DFT results

GGA-PBEsol gives TiZrGe in P4/nmm, tetragonal a formation energy per atom of -0.81 eV per atom.

GGA-PBEsol predicts that Co2Cu3Pd3 in Pmmn (2 + 2 superlattice) has an atomic volume of 12.5 Å³ per atom.

DFT-LDA predicts that B2 MoW in Pm-3m (1 + 1 superlattice) has a density of states within about 0.4 eV of the Fermi energy of 0.545 states/eV per atom, a Hill shear modulus of 146.2 GPa, an aggregate Young's modulus Y (VRH) of 379.9 GPa, a Poisson's ratio (Hill) of 0.299, a longitudinal acoustic velocity (polycrystalline average) of 5.769 km/s and a polycrystalline transverse sound velocity of 3.089 km/s.

optB86b-vdW gives Au6CuPdIn2 in P3m1 (2 + 2 superlattice) a calculated electronic band gap of 0.00 eV.

r2SCAN+rVV10 predicts that cubic antiperovskite Ca3GeO (remark: doubtful: it includes the strain energy of another functional's geometry) has a formation energy per atom of -1.77 eV per atom.

GGA-PBEsol gives chromium tetraboride in Pnnm, orthorhombic an atomic volume of 7.2 Å³ per atom. As measured, CrB4 (Immm) has a volume of 7.48 Å³/atom (293 K, diffraction).

PET-MAD-S 1.6 (machine-learned potential) predicts that PtAlMo6 in P-4m2, tetragonal (2:2 superlattice) has an atomic volume of 15.3 Å³ per atom.

HSE gives Ir2CoSi2 in P-3m1, trigonal an elastic Debye temperature θ_D of 435.1 K.

r²SCAN gives 2H-AlAuO2 a volumetric mass density of 9.794 g cm⁻³, an average nearest-neighbor distance of 2.101 Å, an a-axis length of 2.841 Å, a unit-cell parameter c of 12.41 Å and a mean separation ⟨d⟩ between gold and its 12 closest neighbors of 2.768 Å.

r²SCAN predicts that Al3CuNiCo in Pmmm, orthorhombic (1:1 superlattice) has a net magnetization of 0.14 μB/atom.

DFT-LDA predicts that Sn2Ag3Cu3 in Pmm2, orthorhombic (1:1 superlattice) has a density of states within about 0.4 eV of the Fermi energy of 0.267 states/eV per atom.

r2SCAN+SOC gives GdLuO3 in P3m1 (1 + 1 superlattice) a hole effective mass (harmonic mean over directions) of 0.998 m_e, a max. atomic spin moment m_s of 6.725 μB and a magnitude of the largest atomic orbital magnetic moment of 0.004 μB.